DFT results

Crystal	Space group	System	Method	Remark	Result	measured
Ho3ScO6	R-3	-	r2SCAN meta-GGA	4f moments left out	net magnetization 0.0 Bohr magnetons per atom	-
LaNiSb	P63/mmc	compare: mixture	RPBE	-	RPBE equilibrium volume 24.63 Å^3/atom; RPBE formation energy -0.871 eV atom⁻¹	-
LiOH	P4/nmm	-	HSE06 hybrid DFT	-	volume 9 Å^3/atom	volume = 9.08 Å³/atom (diffraction)
NaCuO2	C2/m	-	r2SCAN meta-GGA	-	calculated density 4.32 g/cm^3; cohesive energy per atom 3.82 eV atom⁻¹	-
Ho(IO3)3	R-3	-	r2SCAN+D4	-	formation enthalpy -1.1 eV atom⁻¹	Ho(IO3)3 (phase not stated): formation enthalpy = -1381 kJ/mol (298.15 K)
1T-TiS2	P-3m1	-	r2SCAN+D4	-	volume 19 Å^3/atom	volume = 18.96 Å³/atom (diffraction)
Ba3Ca2Au2Te2	R-3m	-	r2SCAN+rVV10	-	transparency bandwidth above the lowest plasmon energy 0.00 eV; hyperbolic window width ΔE 0.00 eV; C* (CIE L*C*h) 46; CIELAB L* 57; red–green coordinate a* 44; b* 15	-
Ti5AlC3H	R3m	-	r2SCAN+rVV10	-	volume 12 Å^3/atom	-
BeAl2C2	P63/mmc	-	r2SCAN meta-GGA	-	calculated density 2.85 g/cm^3; decomposition energy ΔEd (compound minus competing phases) 131 meV per atom; cohesive energy per atom 5.35 eV atom⁻¹	-
Pb5Ti6O15(SeO3)2	R-3m	-	r2SCAN meta-GGA	-	formation enthalpy -2.2 eV atom⁻¹	-
B2 ScPt	Pm-3m	-	linear response in PBEsol	-	EPC constant λ 0.82	-
ThFeSi	P4/nmm	-	r2SCAN meta-GGA	-	highest magnetic moment on any atom 0.95 μ_B; unsigned degree of spin polarisation at EF 0.0 %	-
SrRu2Sb2	I4/mmm	-	GGA-PBEsol	-	volume 22 Å^3/atom	-
chalcopyrite CdSnP2	I-42d	-	derived from G₀W₀@r2SCAN (with r2SCAN's spin-orbit coupling added)	-	calculated absolute deviation of the G0W0 bandgap with spin-orbit coupling from 1.7 eV 0.59 eV	-
MgNH	P4/nmm	-	HSE06 hybrid DFT	-	calculated bandgap energy 3.2 eV	-
SmOF	R-3m	-	r2SCAN meta-GGA	4f levels left out	calculated bandgap energy 5.1 eV	-
ScAgAu	I4mm	-	r2SCAN meta-GGA	-	r2SCAN square-wire resistivity ρ (w = 8 nm, T = 300 K) 23.3 μΩ cm	-
Sr2Pr5Pt7	Cmcm	-	r2SCAN+rVV10	-	volume 25 Å^3/atom	-
Li3CuZn5	P-3m1	-	r2SCAN meta-GGA	-	hyperbolic window width ΔE 0.00 eV; C* (CIE L*C*h) 4; CIELAB L* 89; red–green coordinate a* 1; b* 4; minimum principal-axis plasma energy ħω_p,min 6.01 eV	-
ordered Sc0.5Al0.5N	Pmc21	-	r2SCAN meta-GGA	-	calculated density 3.42 g/cm^3; decomposition energy ΔEd (compound minus competing phases) 196 meV per atom; cohesive energy per atom 6.01 eV atom⁻¹	-
Li2PdH2	I4/mmm	-	HSE06 hybrid DFT	-	volume 10 Å^3/atom	-
KBeCl3	R32	gap: G0W0	the Bethe-Salpeter equation (on r2SCAN's bands)	-	Bethe-Salpeter binding energy Eb of the first singlet exciton 2.472 eV; E(first bright exciton) − E(S1) 490 meV; total oscillator strength of the first bright excitonic transition 0.14 per nm³; first bright exciton's oscillator strength in its most strongly absorbed polarisation 0.2 per nm³; exciton singlet–triplet splitting 146.3 meV	-
Be(BF4)F	P21	-	r2SCAN+rVV10	-	volume 11 Å^3/atom	-
B1 ThAs	-	-	r2SCAN meta-GGA	-	phonon-limited electrical resistivity at 300 K in the lowest-resistivity direction 17.45 μΩ cm; ratio of the largest to the smallest principal resistivity 1.00; r2SCAN electron-phonon resistivity at 77 K in the Ziman approximation 3.33 μΩ cm; temperature coefficient of resistivity (TCR) due to electron-phonon scattering at 300 K, calculated with r2SCAN 0.35 % per K; Drude mean free time of electrons at 300 K from the r2SCAN functional 9.7 fs; plasma energy ħω_p (r2SCAN) 5.37 eV	-
ThSbTe2	Amm2	-	rev-vdW-DF2	-	net magnetization 0.0 Bohr magnetons per atom	-
SiCl2	P21/m	-	r2SCAN+rVV10	-	formation enthalpy -1.2 eV atom⁻¹	-
Ba2Sn	Pnma	-	r2SCAN+rVV10	-	calculated density 5.04 g/cm^3; decomposition energy ΔEd (compound minus competing phases) -65 meV per atom; cohesive energy per atom 3.43 eV atom⁻¹	-
Ni2PdBe2	I4/mmm	-	r2SCAN meta-GGA	-	volume 10 Å^3/atom	-
Cs2PdCl5	P4/mmm	-	r2SCAN+rVV10	-	volume 32 Å^3/atom	-
Na2PdF	R-3m	-	GGA-PBEsol	-	resistivity of a square wire of width 8 nm at 300 K 18.9 μΩ cm	-
AcPtSn	P-62m	-	linear response in PBEsol	-	EPC constant λ 0.23	-
InI	Immm	-	r2SCAN+rVV10	-	net magnetization 0.0 Bohr magnetons per atom	-